DFT results

Task: estimate the PET-MAD-S 1.6 (machine-learned potential) result for Zr3N2 in R-3m.
Answer: ΔEf -1.57 eV/atom

Q: What does PBE+D3 give for BiSbTe₃ in P2/m, #10 (uniaxial [010] strain of +2%)?
A: The V/N is 34.6 Å3/atom.

Task: estimate the DFT (PBE) result for Pb2SSe in R-3m (remark: doubtful: it includes the strain energy of another functional's geometry).
Answer: ΔEf -0.54 eV/atom

Q: What does rVV10 give for Ag₆AuPd in P4/mmm, #123 (uniaxial [001] strain of -2%)?
A: The density of states N(E) averaged over approximately EF ± 0.2 eV is 0.234 states/eV per atom.

Q: What does DFT-LDA give for In2PI in P3m1 (+1.6% biaxial strain in the (0001) plane, other dimensions held)?
A: The density of states N(E) averaged over approximately EF ± 0.4 eV is 0.220 states/eV per atom.

Q: What does DFT (PBE) give for MnS (manganese sulfide) in P6₃/mmc, #194 (remark: doubtful)?
A: The density of states N(E) averaged over approximately EF ± 0.2 eV is 0.084 states/eV per atom.

Task: estimate the r2SCAN meta-GGA result for MnMg₂B₆ in C2/m, #12.
Answer: density of states N(E) averaged over approximately EF ± 0.2 eV 0.204 states/eV per atom, spin polarization near the Fermi level 14.37 % and largest local magnetic moment (spin contribution) 3.432 μ_B

Q: What does AM05 give for B2 PdTi in Pm3̄m, #221?
A: The density of states N(E) averaged over approximately EF ± 0.2 eV is 1.543 states/eV per atom and the average electron speed at the Fermi level is 3.611 10⁵ m/s.

Task: estimate the DFT (PBE) result for α-alane (aluminum hydride) (uniaxial [0001] strain of +1%) (remark: doubtful).
Answer: cell length a 4.463 Å
When unstrained AlH3 (R-3c) is measured, a = 4.449, c = 11.804 Å (powder).

Task: estimate the DFT (PBEsol) result for MoSiC₂ in P4̄m2, #115 (+2% biaxial strain parallel to (001)).
Answer: cell length a 3.178 Å, cell length c 4.680 Å, density ρ 5.200 g/cm3, average nearest-neighbor distance 1.948 Å, shortest Mo–X distance (X in the first shell) 2.029 Å and maximum distance from Mo to its first-shell neighbors 2.029 Å

Task: estimate the PET-OMat-S (machine-learned potential) result for L21 ZnNi₂Ge (1.5 GPa) (remark: without LO-TO splitting).
Answer: ω_max(Γ) 213 cm-1

Task: estimate the DFT (PBE) result for Fe₂LuGeC in Cmcm, #63.
Answer: magnetic moment per atom 0.00 μB/atom